Calculated properties

r2SCAN predicts that iron platinum scandium oxide (FePt15Sc16O56) (R-3m) has a volume of 10.8 Å³/atom.
r2SCAN+rVV10 predicts that tin(II) oxide carbodiimide (Sn2O(CN2)) (Pccn) has a volume of 16.5 Å³/atom.
When CdCN2 (R-3m) is measured, the volume is 13.10 Å³/atom (diffraction). r2SCAN+rVV10 gives cadmium carbodiimide (CdCN2) (R-3m) a volume of 13.0 Å³/atom.
As measured, PbRbPS4 (P212121) has a volume of 26.44 Å³/atom (153 K, diffraction). r2SCAN predicts that PbRbPS4 (P2_12_12_1) has a volume of 27.7 Å³/atom.
r2SCAN predicts that Al6Ca4O12Se (I-43m) has a volume of 16.2 Å³/atom.
HSE06 gives Cd4BeSe5 (I-4) a volume of 26.0 Å³/atom.
r2SCAN gives hafnium beryllium boride (Hf2BeB3) (Pmm2) a volume of 10.5 Å³/atom.
HSE06 predicts that FeIrO4 (I41md) has a volume of 10.5 Å³/atom.
r2SCAN+U predicts that SnW12Mo11O48 (Cmmm) has a volume of 11.8 Å³/atom.
In the lab, ScBaNaSi2O7 (P21/m) shows a volume of 13.35 Å³/atom (diffraction). r2SCAN+rVV10 gives ScBaNaSi2O7 (P2_1/m) a volume of 13.2 Å³/atom.
r2SCAN predicts that calcium bismuth chromium oxide (Ca2BiCrO6) (Cmc2_1) has a volume of 14.5 Å³/atom.
r2SCAN gives osmium germanide (Os3Ge7) (Im-3m) a volume of 16.6 Å³/atom.